First-principles data

[MACE-MPA-0 (machine-learned potential)] Hf3Si3N8 (P-6): single-crystal elastic constant C44 = 23.80 GPa, Poisson's ratio (Hill) = 0.436
[MACE-MPA-0 (machine-learned potential)] ScLuSi2O7 (C2), -0.8% biaxial strain in the (010) plane: V/N = 12.2 Å³/atom
[GLLB-SC] YAl3O6 (R3), +0.8% uniaxial strain along [0001]: calculated band gap = 8.68 eV
[CHGNet 0.3.0 (machine-learned potential)] NbMo2TiO8 (Immm) (remark: doubtful: it relaxed to a cell whose proportions differ from the given one's by over 8%; without LO-TO splitting): highest phonon wavenumber at q = 0 (without LO–TO splitting) = 563 cm-1
[PET-OMAD-S (machine-learned potential)] SnInLi2 (Fm-3m), at 6 GPa: lowest optical-branch frequency at the BZ center (negative for an imaginary mode) = 106.4 cm-1
[DFT (LDA)] BP (P6_3/mmc), -0.5% uniaxial strain along [1-100]: calculated band gap = 0.00 eV [expt.: unstrained BP (phase not stated): band gap 2.1 eV (approximate value)]
[DFT-PBEsol] La2CaS4 (I-42d), +2% biaxial strain in the (001) plane: strain along the (001) plane normal = -1.286 %
[PET-OMAD-S (machine-learned potential)] Mo4Zr8CN3 (P-3m1), at 4 GPa: V/N = 15.2 Å³/atom
[DFT (LDA)] Al2PSb (R3m), at 2 GPa: V/N = 23.3 Å³/atom
[PET-OMat-S (machine-learned potential)] Cu2ZnGeTe4 (I-42m), -1% biaxial strain in the (100) plane: V/N = 27.8 Å³/atom
[DFT (LDA)] TlI, atomically thin sheet, +1.5% biaxial strain in its plane: calculated direct gap Eg,dir = 2.505 eV
[PET-OMat-S (machine-learned potential)] zinc-blende ZrC (F-43m): V/N = 16.5 Å³/atom [expt.: ZrC (Fm-3m): volume 12.98 Å³/atom (298 K, diffraction)]
[RPBE] Ti2Pt (Immm) (remark: doubtful: it includes the strain energy of another functional's geometry): ΔEf = -0.25 eV atom⁻¹
[vdW-DF-cx] defect chalcopyrite In2CdSe4 (I-4): single-crystal elastic constant C33 = 50.01 GPa, single-crystal elastic constant C44 = 24.53 GPa, Poisson's ratio (Hill) = 0.304, longitudinal wave velocity of the polycrystalline aggregate = 3.218 km/s, shear sound speed (polycrystalline) = 1.706 km/s, θD from the mean sound velocity = 186.2 K
[PBE+D3(BJ)] Sn2N (I4_1/amd): V/N = 18.8 Å³/atom
[DFT-PBE] TbFe6Ge4 (P-6m2): ΔEf = -0.20 eV atom⁻¹